Simulation summary

[PBEsol] Al3 Ga1 O6 (Cm), -4.5% equibiaxial strain in (010), other strain components zero: calculated minimum vertical band gap = 4.755 eV; vs experiment: Al3 Ga1 O6 (alloy, R-3c): band gap 7.88 eV (film, XPS energy-loss onset)
[HSE06] Ba2LaTaO6 (C2/m): calculated minimum vertical band gap = 5.126 eV
[LDA] Cl1 Cs1 F1 Rb1 (P4mm), uniaxial strain ε = +0.5% along [110]: calculated minimum vertical band gap = 4.482 eV
[r2SCAN+D3(BJ)] In1 Li1 Se4 Zn2 (I-42m): calculated minimum vertical band gap = 1.845 eV